Computed values

ordered Mg0.5Cd0.5Te (space group P-4m2, tetragonal), [001] axis strained uniaxially by -2.4%
functional: HSE06@PBE
theoretical lowest direct bandgap: 2.063 eV

In6P5As (space group C222, orthorhombic)
functional: WC
hole eff. mass (directional harmonic avg.): 0.077 m_e

Cu2Co3Ni3 (space group P4mm, tetragonal)
functional: SevenNet-0 (machine-learned potential)
elastic stiffness constant C44: 77.47 GPa
Voigt-Reuss-Hill Poisson ratio ν_VRH: 0.351
aggregate compressional wave velocity VP: 5.127 km/s
polycrystalline shear wave velocity: 2.457 km/s
θD from the mean sound velocity: 368.4 K

ordered In0.25Ga0.75Te0.25Se0.75 (space group P3m1, trigonal), sheared by +1.2% between the [1-100] and [11-20] axes
functional: PBE+D3(BJ)
remark: doubtful: the gap is so narrow that the bands may be inverted
hole eff. mass (directional harmonic avg.): 0.105 m_e

BaMnSb2 (space group I4/mmm, tetragonal)
functional: PBE
remark: not the ground state
a-axis lattice constant: 4.479 Å
length of lattice vector c: 24.59 Å
theoretical density: 5.868 g/cm3
mean nearest-neighbor separation: 3.065 Å
measured: a = 4.53, c = 24.34 Å (diffraction)

Re3Pd5 (space group Pmm2)
functional: PBEsol
V/N: 14.4 Å^3/atom

ZnO (space group P4_2/mnm, tetragonal), biaxial ε∥ = +2%, (001) plane
functional: PBEsol
hole eff. mass (directional harmonic avg.): 0.348 m_e
strain-induced change in total energy: 3.948 meV per atom
average in-plane stress (σxx + σyy)/2 (tensile > 0): 2.793 GPa
measured: unstrained ZnO (wurtzite, P63mc): hole mass 0.59 m_e

BaSnO2 (space group P4mm, tetragonal)
functional: PBEsol
remark: doubtful: it includes the strain energy of another functional's geometry
E_form: -1.95 eV per atom

Zr5C2O3 (space group R-3m)
functional: PBEsol
theoretical density: 7.192 g/cm3
mean nearest-neighbor separation: 2.269 Å
a-axis lattice constant: 3.283 Å
length of lattice vector c: 39.19 Å
mean distance d_avg of the 6 nearest atoms from the O site: 2.307 Å

ordered Ge0.125Si0.875 (space group R3m, rhombohedral)
functional: PET-OMAD-S (machine-learned potential)
V/N: 20.3 Å^3/atom

As2Se3, sheet, +2.4% biaxial strain in its plane
functional: PBEsol
ionization potential (IP): 5.37 eV

Hf2AuCuSi4 (space group P-4m2, tetragonal)
functional: PET-MAD-S 1.6 (machine-learned potential)
elastic stiffness constant C44: 91.02 GPa